theta-aluminum(III) oxide (+3.38% shear strain between [001] and [010]) was studied in HSE06+D3(BJ), where its calculated E_g (direct) equals 6.565 eV. Experimentally, unstrained Al2O3 (corundum, R-3c) has a band gap of 9.1 eV (300 K, normal-incidence specular reflectance).
the zirconium titanium oxide ZrTi3O8 (C222) was studied in HSE03, where its calculated E_g (direct) equals 3.491 eV.
Within HSE06@PBE, GaBN2 (R3m) (at 10 GPa) is found to have a calculated E_g (direct) of 5.024 eV.
Within HSE06, the magnesium scandium carbide MgSc2C2 (P-6m2) (-0.5% biaxial strain in the (0001) plane) is found to have a calculated E_g (direct) of 0.677 eV.
Within HSE06+D3(BJ)-ATM, the scandium aluminum nitride Sc3Al2N5 (I4/mmm) is found to have a calculated E_g (direct) of 1.156 eV.
Within revPBE+D3(BJ), SnSi7C8 (P3m1) (+1.6% biaxial strain in the (0001) plane) is found to have a calculated E_g (direct) of 2.740 eV.
Within PBE0, the indium gallium arsenide In2GaAs3 (P3m1) (P3m1 order with 33% unlike pairs) is found to have a calculated E_g (direct) of 0.373 eV.
SnSSe (P1) was studied in HSE06@PBE, where its calculated E_g (direct) equals 2.218 eV.
Within revPBE, HfSe2 (P42/nmc) is found to have a calculated E_g (direct) of 0.318 eV. Experiment gives HfSe2 (1T, P-3m1) a smallest direct gap of 2.02 eV (reflectivity).
GeSi5 (Pmma) (at 3 GPa) was studied in HSEsol, where its calculated E_g (direct) equals 1.215 eV.
Within B3PW91, SnGeSe2 (Cm) (remark: doubtful: the step to a band edge, which was taken from another method's bands, may not hold here) is found to have a calculated E_g (direct) of 0.306 eV.
Within HSE06@PBE, Pb2MoO5 (lead oxymolybdate) (C2/m) (-1% uniaxial strain along [010]) is found to have a calculated E_g (direct) of 4.249 eV.
monoclinic zirconium(IV) oxide (P21/c) was studied in mBJ, where its calculated E_g (direct) equals 4.668 eV. As measured, it has a smallest direct gap of 5.3 eV (monoclinic, electron energy loss spectroscopy).
the cesium silver oxide CsAgO (I4/mmm) (started as I4/mmm) was studied in B3LYP, where its calculated E_g (direct) equals 3.178 eV.
inverse spinel magnesium gallium oxide (Imma) (+2.25% uniaxial strain along [001], other dimensions held) was studied in PBEsol, where its calculated E_g (direct) equals 2.447 eV.
Within PBE, HfSiO4 (hafnium(IV) silicate) (Cmmm) is found to have a calculated E_g (direct) of 1.894 eV.
Within HSE06, Mg2HfGeO6 (R3) is found to have a calculated E_g (direct) of 5.519 eV.
Within PBEsol, AlBNAs (R3m) (-1.5% biaxial strain in the (10-10) plane) (remark: doubtful: the gap is so narrow that the bands may be crossed or inverted) is found to have a calculated E_g (direct) of 0.602 eV.
Within PBEsol, Al3BN4 (P-43m) (+2.4% biaxial strain in the (001) plane) is found to have a calculated E_g (direct) of 2.957 eV.
the magnesium zinc oxide MgZnO2 (P3m1) (+1.5% biaxial strain in the (11-20) plane) was studied in HSE06@PBE, where its calculated E_g (direct) equals 3.337 eV. Measurements on MgZnO2 (alloy, P63mc) find a band gap of 4.5 eV (film).
Within PBE, GeSi9 (Imm2) (+4.5% shear strain between [100] and [001]) is found to have a calculated E_g (direct) of 0.702 eV.
Sb2SSeI2 (Pmn21) (-2.4% uniaxial strain along [010]) was studied in PBE+D4, where its calculated E_g (direct) equals 1.431 eV.
Within WC, sulvanite-type copper tantalum sulfide is found to have a calculated E_g (direct) of 2.314 eV.
Within GW (G₀W₀@PBE), HfZrO4 (hafnium zirconate) (P-4m2) (-1.5% biaxial strain in the (001) plane) is found to have a calculated E_g (direct) of 6.073 eV.